Computed values

crystal & symmetry & case & measured & method & result \\
\hline
(90-2) Sn5O6 surface & P21/c, #14 & - & - & r²SCAN+rVV10 & surface energy 0.7 J/m² \\
ZnBaPF & P4/nmm, #129 & - & - & HSE06 & calculated minimum vertical gap between the valence and conduction bands 1.24 eV; calculated band gap with SOC 1.21 eV; D_calc 5.11 g/cm³; E_compound − E_competing phases -8 meV/atom \\
durangite (NaAlAsO4F) & - & - & density = 3.92 g/cm³ (durangite, monoclinic, calculated from X-ray cell) & r2SCAN & D_calc 3.91 g/cm³; E_compound − E_competing phases -43 meV/atom; atomisation energy per atom 4.92 eV atom⁻¹ \\
β-CsBiS2 & P21/c & - & - & r2SCAN & V/N 35 Å³ per atom \\
Heusler InCu2Tb & - & - & volume = 18.10 Å³/atom (diffraction) & r2SCAN & V/N 18 Å³ per atom \\
(11-20) Tc2Ba3O8 surface & R-3m, #166 & - & - & r2SCAN & surface energy 0.6 J/m² \\
CdBe4Te5 & I-4 & carriers: holes & - & HSE06 with spin-orbit coupling where it matters, averaged at 300 K, over all directions & average effective mass of holes with the HSE06 hybrid functional 0.44 mₑ \\
NbTaO4 & I41/a, #88 & - & - & an optimally tuned hybrid (PBE-based, with a spin-orbit correction) & min. direct gap minus E_g (optimally tuned hybrid DFT) 0.20 eV \\
Ti3NiZn2 & P-3m1 & - & - & r²SCAN+rVV10 & shear modulus G 46 GPa; modulus of elasticity in tension 124 GPa \\
TiZr15O32 & P1, #1 & - & - & r²SCAN0 & ΔE_f -3.8 eV atom⁻¹ \\
InPtSc & P-62m, #189 & - & - & r²SCAN+rVV10 & D_calc 10.25 g/cm³; E_compound − E_competing phases -37 meV/atom; atomisation energy per atom 5.35 eV atom⁻¹; total DOS at the Fermi energy 0.74 per eV per atom \\
CuPdAsSe2 & Cmc21 & - & - & r²SCAN+rVV10 & D_calc 6.91 g/cm³; E_compound − E_competing phases -1 meV/atom; atomisation energy per atom 3.72 eV atom⁻¹; total DOS at the Fermi energy 0.34 per eV per atom \\
(101) CuAu-type PtNi surface & - & sites: 2 & - & RPA, on RPBE's structures & adsorption energy of CO in the random phase approximation -1.12 eV \\
Zr3TaN2 & P21/m & neutral N vacancy, N-rich & - & r2SCAN & formation enthalpy 3.9 eV \\
Zn3Hf & P63/mmc, #194 & - & - & r2SCAN & V/N 16 Å³ per atom \\
Cs2TiS3 & Cmcm & (001) surface & - & r²SCAN+rVV10 & surface energy 0.3 J/m² \\